[r²SCAN] HfN (hafnium nitride) (space group P63/mmc, hexagonal): D(EF) = 0.264 states/eV per atom
[PBE+D3(BJ)] SnZrS2Se2 (space group Pm, monoclinic): ΔEf = -0.91 eV per atom
[MACE-MPA-0 (machine-learned potential)] TaMoC2 (space group P-3m1, trigonal): G_VRH = 176.2 GPa, E_VRH = 461.7 GPa, stiffness matrix element C11 = 609.1 GPa, stiffness matrix element C12 = 252.6 GPa, stiffness matrix element C13 = 309.7 GPa, stiffness matrix element C33 = 716.2 GPa
[Buckingham (force field)] anatase TiO2 (space group I41/amd), at 9 GPa: average volume per atom = 10.8 Å3/atom; vs experimental value: TiO2 (I41/amd) at ambient pressure: volume 11.37 Å³/atom (298 K, diffraction)
[PBE] zinc-blende InSb (space group F-43m), +1% uniaxial strain along [001], other dimensions held: average nearest-neighbor distance = 2.883 Å, minimum first-shell distance around In = 2.883 Å, d_max from In to its first coordination shell = 2.883 Å
[rev-vdW-DF2] Sn2SeTe3 (space group P-6m2, hexagonal): calculated density = 6.493 g/cm3, average nearest-neighbor distance = 3.010 Å, a-axis length = 4.103 Å, c = 24.52 Å, mean distance d_avg of the 6 nearest atoms from the Sn site = 3.026 Å
[PET-MAD-S 1.6 (machine-learned potential)] TiZrSr2O6 (space group I4/m, tetragonal), -1% uniaxial strain along [001]: strain energy = 1.173 meV atom⁻¹, uniaxial tensile stress (negative in compression) = -2.891 GPa
[GW (G0W0@PBE)] PbSiS4 (space group I-4, tetragonal): calculated energy band gap = 1.54 eV